formula & space group & case & observed & functional & computed VBM–CBM gap [eV] \\
\hline
ordered Hf$_{0.5}$Zr$_{0.5}$O$_{2}$ & I$\bar{4}$m2 & at p = 2.5 GPa & - & hybrid DFT (HSE06) & 5.50 \\
LiAg$_{3}$TiSe$_{4}$ & P$\bar{4}$3m & - & - & DD-RSH-CAM & 2.72 \\
Mg2Zn3O5 & I-4m2 & -3% biaxial strain in the (001) plane, other dimensions held & Zn0.6Mg0.4O (alloy, wurtzite, P63mc): optical gap = 4.35 eV (film, 298 K, direct-gap plot, excitonic edge, barrier layer, optical transmittance) & DFT (r2SCAN) & 1.99 \\
In$_{3}$Bi$_{3}$S$_{2}$Se$_{2}$Te$_{5}$ & Cm & - & - & HISS & 0.70 \\
wolframite-type indium orthovanadate & P2/c & - & - & DD-r²SCANH & 3.31 \\
SnSiC$_{3}$ & R$\bar{3}$m & - & - & hybrid DFT (HSE06) & 0.00 \\
TiPdGe & P$\bar{6}$2m & uniaxial strain ∥ [11$\bar{2}$0]: +1% & - & rev-vdW-DF2 & 0.00 \\
MgTiZn & P4/nmm & - & - & PBEsol+DMFT & 0.00 \\
InGa$_{4}$P$_{2}$Bi$_{3}$ & I$\bar{4}$m2 & - & - & DFT (r2SCAN) & 0.00 \\
TiPtZn & Cmcm & - & - & HSE03 & 0.00 \\
Au$_{2}$ZnSiS$_{4}$ & Pmn2$_{1}$ & - & - & hybrid DFT (HSE06) & 2.44 \\
Sn2S3Se & C2/m & - & - & HSE06+D3(BJ) & 1.36 \\
ordered MoPtSe$_{3.5}$Te$_{0.5}$ & P3m1 & at the lattice parameters of Zr$_{2}$Pt$_{2}$Se$_{7}$Te & - & PBEsol+DMFT & 0.00 \\
CoPd & P4/mmm & - & Pd0.5Co0.5 (alloy): band gap = 0 eV (metallic, no gap) & LDA (VWN) & 0.00 \\
ordered Sc$_{0.5}$In$_{0.25}$Ga$_{0.25}$N & P3m1 & uniaxial strain ∥ [0001]: +1.6% & - & mTASK & 2.28 \\
LaPtIn$_{3}$ & I4mm & - & - & rVV10 & 0.00 \\
ε-titanium(II) oxide & - & (10$\bar{1}$0) plane strained biaxially by -1.6% & - & GFN1-xTB (tight binding) & 0.00 \\
Sc$_{3}$Ir$_{3}$Co$_{3}$Al$_{2}$In & Imm2 & - & - & hybrid DFT (HSE06) & 0.00 \\
Ba$_{2}$LaTaO$_{6}$ & I4/m & - & - & RS-DDH & 5.72 \\
ordered SrPb$_{2}$Te$_{2.5}$S$_{0.5}$ & C2/m & at the lattice parameters of Sr$_{2}$Sn$_{4}$Te$_{5}$S & - & DFT (r2SCAN) & 1.45 \\
Ag2HgSnSe2S2 & C2 & - & - & hybrid DFT (HSE06) & 0.71 \\
MgCuZn$_{2}$ & P4/mmm & - & - & AM05 & 0.00 \\
SrCu$_{4}$Ag & F$\bar{4}$3m & at the lattice parameters of SrPd$_{4}$Ag & - & DFT (r2SCAN) & 0.00 \\
InTaO4 & C2/m & - & - & DSH & 6.54 \\
InGa4BAs6 & P3m1 & on the lattice of InGa4BP6 & - & hybrid DFT (HSE06) & 0.29 \\
CdSnPSb & I2$_{1}$2$_{1}$2$_{1}$ & - & - & HLE17 & 0.00 \\
BaSrLa2I10 & C2 & - & - & hybrid DFT (HSE06) & 3.23 \\
Al$_{6}$P$_{3}$AsSb$_{2}$ & P3m1 & at the lattice parameters of Ga$_{6}$P$_{3}$AsSb$_{2}$ & - & DFT (PBEsol) & 0.16 \\
Rb$_{2}$TlInO$_{4}$ & P2/m & (010) plane strained biaxially by +1% & - & r²SCAN0 & 3.44 \\
KYSeTe & R3m & - & - & DFT (LDA) & 1.28 \\
magnesium telluride (MgTe) & F$\bar{4}$3m & uniaxial strain ∥ [110]: +1.2% & unstrained MgTe (F-43m): band gap = 3.67 eV (2 K) & GLLB-SC & 4.42 \\
TiAuIn$_{2}$ & P4/mmm & - & - & vdW-DF3-opt1 & 0.00 \\